With SevenNet-0 (machine-learned potential), we obtain for hexagonal Li4CTe6O (space group P-62m) an atomic volume of 23.9 Å³/atom.
With PBE, we obtain for a 2D form of TiSe2 a DOS near E_F (about ±0.2 eV) of 0.273 states/eV per atom and an in-plane ⟨Y_2D⟩ of 57.64 N/m.
Calculations on tetragonal BiO2 (space group P42/mnm) (+1.2% strain applied along the [001] axis) with r²SCAN yield a DOS near E_F (about ±0.2 eV) of 0.354 states/eV per atom, a strain energy per atom of 1.014 meV/atom and an axial stress under uniaxial loading (tensile positive) of 2.129 GPa.
With PBE, we obtain for hexagonal close-packed Os (at 4 GPa) an atomic volume of 14.1 Å³/atom. When Os (P63/mmc) at ambient pressure is measured, the volume is 13.99 Å³/atom (diffraction).
Calculations on monoclinic WReSe4 (space group P21/m) (at 6 GPa) with optB88-vdW yield an atomic volume of 19.6 Å³/atom.
With r²SCAN, we obtain for monoclinic TiW (space group P21/m) (+1.5% biaxial (001) strain at constant perpendicular cell length) (remark: without LO-TO splitting) a maximum zone-center phonon frequency (no LO-TO splitting) of 257 1/cm.
Calculations on trigonal CdHgSeTe (space group P3m1) with r²SCAN yield an atomic volume of 32.4 Å³/atom.
Calculations on hexagonal InPb2N (space group P63/mmc) with MACE-MPA-0 (machine-learned potential) (remark: without LO-TO splitting) yield a maximum zone-center phonon frequency (no LO-TO splitting) of 172 1/cm.
Calculations on InAlN2 (space group R-3m) with PBEsol yield an atomic volume of 10.4 Å³/atom.
With WC, we obtain for Na2PtSi2 (space group P-3m1) a formation energy per atom of 0.14 eV/atom.
Calculations on Hf2CN (space group R-3m) (+1% uniaxial strain along [0001]) with LDA yield a unit cell dimension a of 3.194 Å, a cell length c of 15.83 Å, a mass density of 13.64 g cm⁻³, an average nearest-neighbor distance of 2.263 Å, a minimum distance from C to its nearest neighbors of 2.258 Å and a longest C–neighbour distance in the first coordination sphere of 2.258 Å.
With vdW-DF, we obtain for hexagonal RbAu4Ga6 (space group P-6m2) (remark: doubtful: it includes the strain energy of another functional's geometry) a formation energy per atom of -0.19 eV/atom.
With PBE, we obtain for W (space group Im-3m) a DOS near E_F (about ±0.2 eV) of 0.459 states/eV per atom, an average Fermi velocity of 8.018 10⁵ m/s, a direction-averaged Drude plasma frequency of 7.448 eV and a ⟨ρλ⟩ (orientational average) of 8.515 10⁻¹⁶ Ω m². When it is measured, the plasma energy is 6.2 eV (295 K, Drude fit). When W (Im-3m) is measured, the product of resistivity and mean free path is 10.1 10⁻¹⁶ Ω m² (film, by Fuchs' model, Fuchs-Sondheimer fit of resistivity against thickness).
With rev-vdW-DF2, we obtain for trigonal ZrSn2S3Se3 (space group P3m1) an atomic volume of 24.2 Å³/atom.
Calculations on hexagonal RuPt (space group P-6m2) (+3% (11-20) biaxial strain) with r²SCAN yield a strain perpendicular to the (11-20) plane of -2.489 %.
With LDA, we obtain for cubic Hg3NF3 (space group Pm-3m) an incompressibility of 114 GPa.
With PET-MAD-S 1.6 (machine-learned potential), we obtain for L12 PdCu3 (starting from P4/mmm structure 2) a ΔE relative to P4/mmm (form 1) of -2.08 meV/atom.
With PET-OMat-S (machine-learned potential), we obtain for hexagonal HfAl (space group P-6m2) (-2% strain applied along the [1-100] axis) an atomic volume of 19.5 Å³/atom.
Calculations on orthorhombic Cd3PbSe4 (space group Amm2) with PBEsol yield a lowest zone-center optical phonon frequency (negative if imaginary) of 10.34 1/cm.
With PBE, we obtain for CaZrO3 (space group R-3) an atomic volume of 14.0 Å³/atom. In the lab, CaZrO3 (Pm-3m) shows a volume of 12.99 Å³/atom (diffraction).
With PBEsol, we obtain for tetragonal ordered Mg0.5Zn0.5O (space group P4/mmm) (+3% (001) biaxial strain) a lowest zone-center optical phonon frequency (negative if imaginary) of 148.7 1/cm, a mean high-frequency relative permittivity of 4.371, a long-wavelength refractive index n_∞ averaged over polarisation directions of 2.091 and a Δn (n_e − n_o) of -0.024.
Calculations on a 2D form of TiSnF8 (isotropic in-plane strain of -2%) with PBE yield a valence band maximum below the vacuum level of 10.71 eV.
Calculations on GeSi2O6 (space group C2) (+2% uniaxial strain along [001]) with PBEsol (remark: doubtful) yield a directionally averaged hole effective mass (harmonic mean) of 3.785 m₀.
With PBEsol, we obtain for NaAg3I4 (space group P-43m) (+0.75% biaxial strain in the (001) plane) a directionally averaged hole effective mass (harmonic mean) of 0.527 m₀, a strain energy per atom of 0.142 meV/atom and an average in-plane normal stress (+ tensile, − compressive) of 0.097 GPa.